DFT results

Crystal & Space group & Case & Theory & Remark & top zone-centre optical mode [cm^-1] & measured \\
\hline
rhombohedral PbZnSSe & R3m & - & GGA-PBE & without LO-TO splitting & 298 & - \\
CuAu-ordered GaAlN$_{2}$ & P$\bar{4}$m2 & +3% [110]/[001] shear strain & GGA-PBEsol & without LO-TO splitting & 692 & - \\
PtS2 & P-3m1 & +3% uniaxial strain along [1-100], other dimensions held & PBE+D3(BJ) & without LO-TO splitting & 324 & PtS2 (P-3m1): highest zone-centre phonon 343 cm⁻¹ (film, Raman) \\
rhombohedral In$_{2}$Te$_{2}$S & R$\bar{3}$m & - & PBE+D3(BJ) & without LO-TO splitting & 183 & - \\
trigonal MgZnSe$_{2}$ & P3m1 & under biaxial strain of +0.8% in the (0001) plane & PET-MAD-S 1.6 (machine-learned potential) & without LO-TO splitting & 290 & - \\
CSi3 & R3m & - & GGA-PBEsol & without LO-TO splitting & 706 & - \\
Heusler TiAlRu$_{2}$ & Fm$\bar{3}$m & - & MACE-MPA-0 (machine-learned potential) & without LO-TO splitting & 318 & - \\
trigonal CdHgTe$_{2}$ & P3m1 & +1.5% (0001) biaxial strain, out-of-plane dimension fixed & PET-MAD-S 1.6+D3(BJ) (machine-learned potential) & without LO-TO splitting & 140 & - \\
trigonal HgCdSe$_{2}$ & P3m1 & P = 3 GPa & GGA-PBE & without LO-TO splitting & 188 & - \\
rhombohedral CdZn$_{4}$S$_{5}$ & R3m & - & GGA-PBEsol & without LO-TO splitting & 345 & - \\
CaH2 & Fm-3m & at 1.5 GPa & GGA-PBEsol & without LO-TO splitting & 966 & - \\
rhombohedral InGaS$_{2}$ & R3m & at the lattice parameters of InGaSe$_{2}$ & SevenNet-l3i5+D3(BJ) (machine-learned potential) & without LO-TO splitting & 288 & - \\